First-principles data

[HSE06 hybrid DFT] NaAgZnSiTe4 (space group I-4): atomic volume = 31.7 Å3/atom
[DFT (PBEsol)] Hf3ZrC4 (space group Pm-3m): formation energy = -1.01 eV/atom
[HSE06 hybrid DFT] MnCo5As (space group P4/mmm): mean density of states in a window of roughly ±0.2 eV centred on EF = 0.403 states/eV per atom, spin polarization near EF = -30.37 %, highest spin magnetic moment among all atomic sites = 4.015 μ_B
[r2SCAN meta-GGA] GaSn2CuO4 (space group C2/m), +1% uniaxial strain along [001]: lowest zone-center optical phonon frequency (negative if imaginary) = 81.30 cm-1
[WC] BiMn2 (space group P4/nmm) (remark: not the ground state): total magnetic moment per atom = 1.57 μB/atom
[MS2] InTe (space group Fm-3m), -2% uniaxial strain along [111]: mean density of states in a window of roughly ±0.2 eV centred on EF = 0.450 states/eV per atom, average Fermi velocity = 10.23 10⁵ m/s, strain energy per atom = 1.358 meV per atom, σ (uniaxial, tension positive) = -0.649 GPa
[MACE-MPA-0 (machine-learned potential)] Cs2WOCl5 (space group I4mm): atomic volume = 32.8 Å3/atom
[r2SCAN-L] VHfCo2 (space group P4/mmm): total magnetic moment per atom = 0.80 μB/atom
[DFT (PBEsol)] GaIn2P3 (space group I-4m2), -1.5% biaxial strain in the (001) plane: atomic volume = 23.2 Å3/atom
[r2SCAN meta-GGA] NiIn4 (space group Pm-3m): atomic volume = 24.4 Å3/atom
[DFT (PBEsol)] V6GeSn (space group Pm-3) (remark: without LO-TO splitting): top zone-centre optical mode = 278 cm-1
[PET-OMAD-S (machine-learned potential)] BiLiSSe (space group R3m): lowest zone-center optical phonon frequency (negative if imaginary) = 78.97 cm-1
[WC] MoTaN (space group P4/nmm): atomic volume = 12.3 Å3/atom [expt.: volume 12.34 Å³/atom (diffraction)]
[r2SCAN50] In5NP2As2 (space group R3m), -1.6% biaxial strain in the (0001) plane: atomic volume = 23.2 Å3/atom
[HSE06 hybrid DFT] AgLiPtSb (space group F-43m), on the lattice of PtPdAgSb (remark: without LO-TO splitting): top zone-centre optical mode = 291 cm-1
[MVS] MgGeAs2O8 (space group C2/m): effective mass of electrons = 0.41 m_e
[HISS] TiSe (titanium monoselenide) (space group P63/mmc): mean density of states in a window of roughly ±0.4 eV centred on EF = 0.373 states/eV per atom
[HSE06 hybrid DFT] Ta2CoP (space group Amm2): mean density of states in a window of roughly ±0.2 eV centred on EF = 0.697 states/eV per atom, average Fermi velocity = 3.554 10⁵ m/s
[MS1] Pb3CdSSe3 (space group R3m) (remark: doubtful: it includes the strain energy of another functional's geometry): formation energy = -0.48 eV/atom
[r2SCAN meta-GGA] HgO (space group P63mc), on the lattice of CdO: mean density of states in a window of roughly ±0.2 eV centred on EF = 0.073 states/eV per atom
[r2SCAN meta-GGA] AgZn3InS5 (space group P1), at 4 GPa: atomic volume = 20.4 Å3/atom
[HSE06 hybrid DFT] Ni9FeMn2 (space group P-3m1): atomic volume = 11.4 Å3/atom
[HSE06 hybrid DFT] SnCSi (space group Imm2), +1.2% biaxial strain in the (001) plane: mean density of states in a window of roughly ±0.2 eV centred on EF = 0.112 states/eV per atom, strain energy per atom = 2.752 meV per atom, average in-plane normal stress (+ tensile, − compressive) = 2.057 GPa
[DFT (PBEsol)] Cu4PtCa (space group P-6m2): resistivity ρ at 300 K = 8.0 μΩ·cm
[PET-OMat-S (machine-learned potential)] Hf4SbAs3Bi4 (space group I4mm): highest Gamma-point phonon wavenumber of the calculated cell = 184.0 cm-1
[r2SCAN+rVV10] Sn2Zn3SeTe4 (space group R-3m): lowest zone-center optical phonon frequency (negative if imaginary) = 26.03 cm-1
[HSE06 hybrid DFT] Hf3ScN4 (space group Cmmm): mean density of states in a window of roughly ±0.2 eV centred on EF = 0.204 states/eV per atom
[r2SCAN meta-GGA] Ni2FeMn3 (space group P4/mmm), +1.5% biaxial strain in the (110) plane: mean density of states in a window of roughly ±0.2 eV centred on EF = 0.466 states/eV per atom, spin polarization near EF = -37.19 %, highest spin magnetic moment among all atomic sites = 3.769 μ_B, strain energy per atom = 7.989 meV per atom, average in-plane normal stress (+ tensile, − compressive) = -0.103 GPa
[HSE06 hybrid DFT] Pb2Y (space group Cmcm), +1.5% biaxial strain in the (100) plane: atomic volume = 28.7 Å3/atom [expt.: unstrained Pb2Y (Cmcm): volume 27.77 Å³/atom (diffraction)]
[r2SCAN meta-GGA] theta-aluminum oxide, +2% biaxial strain in the (001) plane: static dielectric constant ε0 = 8.7 [expt.: unstrained Al2O3 (corundum, R-3c): static permittivity 10 (microwave ceramic)]
[PET-OMat-S (machine-learned potential)] InAl3NSb3 (space group R3m) (remark: doubtful: the cell is unstable against strain in DFT): elastic stiffness constant C44 = 23.38 GPa, isotropic Poisson ratio (VRH) = 0.313, longitudinal sound velocity vl (polycrystalline) = 4.278 km s⁻¹, polycrystalline transverse sound velocity = 2.233 km s⁻¹, Debye temperature (elastic) = 253.8 K
[r2SCAN+D3(BJ)-ATM] GaLiSTe (space group I212121): atomic volume = 24.0 Å3/atom